Al6BSb7 (R3m) / DFT-r2SCAN / atomic volume: 27.9 Å³ per atom
tetragonal GaLiS₂ (I4̄2d) / DFT (LDA) / atomic volume: 19.3 Å³ per atom; vs lab value: GaLiS2 (Pna21): volume = 19.90 Å³/atom (diffraction)
rhombohedral In₂Au₃Zr₂ (R3̄m) / SevenNet-l3i5 (machine-learned potential) (remark: doubtful: it relaxed to a cell whose proportions differ from the given one's by over 8%) / elastic stiffness coefficient c11: 129.1 GPa / elastic stiffness coefficient c12: 97.86 GPa / elastic stiffness coefficient c13: 83.96 GPa / elastic stiffness coefficient c33: 100.7 GPa / elastic stiffness coefficient c44: -1.92 GPa
orthorhombic ordered Ta₁.₅Nb₂.₅Pt (Amm2), [010], [100] shear strain component = +2.4% / DFT-HSE06 / density of states N(E) averaged over approximately EF ± 0.2 eV: 0.840 states/eV per atom / strain energy per atom: 1.716 meV atom⁻¹ / σ_shear: 1.165 GPa
trigonal AuGeBi (P3m1) / DFT (LDA) / formation energy from the elements: 0.03 eV atom⁻¹
MgPd3Cu2 (P-3m1) / PET-OMat-S (machine-learned potential) / atomic volume: 14.3 Å³ per atom
Ta4Mo3 (P6/mmm) / DFT-PBEsol / elastic stiffness coefficient c33: 378.1 GPa / elastic stiffness coefficient c44: 43.22 GPa / Poisson's ratio (Voigt–Reuss–Hill average): 0.376 / vL (polycrystal): 4.745 km s⁻¹ / polycrystalline transverse sound velocity: 2.113 km s⁻¹ / Debye temperature from elastic constants: 275.6 K
tetragonal ordered YSc₀.₅In₀.₅N₂ (P4/mmm) / r²SCAN+D3(BJ) / conduction-band effective mass: 0.08 m_e